Rb2GeSeTe (#11) by PBEsol (remark: without LO-TO splitting) → ω_max(Γ) 250 cm⁻¹
PbAg2GeCl6 (#146) by r2SCAN (remark: without LO-TO splitting) → ω_max(Γ) 265 cm⁻¹
Co3Si (P63/mmc), +2% biaxial strain in the (10-10) plane by r2SCAN → cell parameter along the c axis 3.987 Å, density 8.182 g/cm^3, mean distance to the closest neighbouring atom 2.428 Å, smallest first-neighbour distance of cobalt 2.427 Å, maximum distance from Co to its first-shell neighbors 2.496 Å, lattice strain perpendicular to the (10-10) planes -1.333 % [observed: unstrained Co3Si (P63/mmc): a = 4.98, c = 4.07 Å (powder)]
MgZnO2 (P-3m1), +0.5% uniaxial strain along [0001] by HSE06 → computed energy gap 3.69 eV [observed: Mg0.5Zn0.5O (alloy): band gap = 4.5 eV (film, metastable solid solution)]
zinc tin nitride (#166) by GLLB-SC → computed energy gap 1.38 eV
ordered SrAuAs0.75P0.25 (#44), (001) plane strained biaxially by -1.5% by PBEsol (remark: without LO-TO splitting) → ω_max(Γ) 307 cm⁻¹
Mo3V (#71) by r2SCAN → mean density of states in a window of roughly ±0.4 eV centred on EF 0.525 states/eV per atom
Al5Rh4Ta (#123) by HSE06 (remark: doubtful: it includes the strain energy of another functional's geometry) → formation energy -1.14 eV/atom